monoclinic MgCd$_{24}$Be$_{7}$O$_{32}$ (magnesium cadmium beryllium oxide) (space group Cm) was studied in DFT-HSE06, where its volume equals 13 Å^3/atom. tetragonal Sr-In compound SrIn$_{6}$ (space group P4/nbm) was studied in r²SCAN+rVV10, where its volume equals 28 Å^3/atom. Within DFT-r2SCAN, monoclinic Ti$_{2}$CuSi$_{2}$ (titanium copper silicide) (space group C2/m) is found to have a volume of 14 Å^3/atom. Within DFT-r2SCAN, tetragonal Ta-Fe-Pd compound TaFePd$_{6}$ (space group P4/mmm) is found to have a volume of 15 Å^3/atom. orthorhombic ZrMoGe (zirconium molybdenum germanide) (space group Pnma) was studied in r²SCAN+rVV10, where its volume equals 17 Å^3/atom. orthorhombic Pr$_{6}$ZnN$_{4}$ (praseodymium zinc nitride) (space group Cmcm) was studied in DFT-r2SCAN, where its volume equals 21 Å^3/atom. cubic Lu-In compound LuIn (space group Pm-3m) was studied in r²SCAN+rVV10, where its volume equals 24 Å^3/atom. Within DFT-r2SCAN, tetragonal CdBeSi$_{2}$As$_{4}$ (space group I-4) is found to have a volume of 21 Å^3/atom. cubic LiPa$_{3}$O$_{8}$ (lithium protactinium oxide) (space group Pm-3m) was studied in DFT-r2SCAN, where its volume equals 13 Å^3/atom. Within r²SCAN+D4, orthorhombic Ho$_{3}$AlC$_{3}$ (holmium aluminum carbide) (space group Pmma) is found to have a volume of 17 Å^3/atom. tetragonal MgLiBN$_{2}$ (space group I-4m2) was studied in DFT-r2SCAN, where its volume equals 13 Å^3/atom. rhombohedral Sr$_{2}$PbAs$_{2}$O$_{8}$ (space group R-3m) was studied in DFT-PBEsol, where its volume equals 14 Å^3/atom. corundum-type Ga$_{2}$O$_{3}$ was studied in B3LYP, where its volume equals 10 Å^3/atom. In the lab, Ga2O3 (C2/m) shows a volume of 10.44 Å³/atom (273 K, diffraction). Within DFT-r2SCAN, GaAl3As4 (space group I-43m) is found to have a volume of 23 Å^3/atom. hexagonal Mg$_{2}$IrSi (magnesium iridium silicide) (space group P6$_{3}$/mmc) was studied in DFT-r2SCAN, where its volume equals 17 Å^3/atom. Within r²SCAN+rVV10, BaMo6Te3S3 (space group P-6) is found to have a volume of 25 Å^3/atom. Within DFT-r2SCAN, orthorhombic Dy-Cd compound Dy$_{5}$Cd (space group Cmmm) is found to have a volume of 29 Å^3/atom. orthorhombic Ga$_{2}$V$_{3}$O$_{8}$ (gallium vanadium oxide) (space group Cmce) was studied in DFT-r2SCAN, where its volume equals 11 Å^3/atom. monoclinic Fe$_{2}$Ca$_{3}$Si$_{4}$O$_{14}$ (space group P2$_{1}$/c) was studied in r²SCAN+U, where its volume equals 12 Å^3/atom. Within DFT-r2SCAN, monoclinic Sn$_{5}$Se$_{7}$ (tin selenide) (space group C2/m) is found to have a volume of 28 Å^3/atom. K2LiInAs2 (space group Cmce) was studied in r²SCAN+rVV10, where its volume equals 26 Å^3/atom. In experiments on K2LiInAs2 (Cmce), the volume is 26.55 Å³/atom (diffraction). Within r²SCAN+U, monoclinic Li$_{4}$Ni$_{3}$Ti$_{3}$O$_{16}$Te$_{2}$ (space group Cm) is found to have a volume of 11 Å^3/atom. BaGdCuO2(BO3) (space group P4bm) was studied in DFT-r2SCAN, where its volume equals 12 Å^3/atom. orthorhombic Al$_{4}$SiC$_{4}$ (space group Pnma) was studied in DFT-r2SCAN, where its volume equals 11 Å^3/atom. Experiment gives Al4SiC4 (P63mc) a volume of 11.20 Å³/atom (298 K, diffraction). Within r²SCANh, trigonal Ba$_{7}$RhTa$_{16}$O$_{48}$ (barium rhodium tantalum oxide) (space group P-31m) is found to have a volume of 15 Å^3/atom. Within DFT-r2SCAN, ScTa2Al4 (space group I4/mmm) is found to have a volume of 18 Å^3/atom. Within DFT-HSE06, AgZnInSe3 (space group C2221) is found to have a volume of 26 Å^3/atom. trigonal Sc$_{2}$TeO$_{6}$ (space group P321) was studied in DFT-HSE06, where its volume equals 12 Å^3/atom. orthorhombic V$_{4}$Ge$_{2}$C (space group Pmma) was studied in DFT-r2SCAN, where its volume equals 13 Å^3/atom. monoclinic Y$_{2}$Zr$_{2}$N$_{3}$ (yttrium zirconium nitride) (space group C2/m) was studied in DFT-PBEsol, where its volume equals 15 Å^3/atom.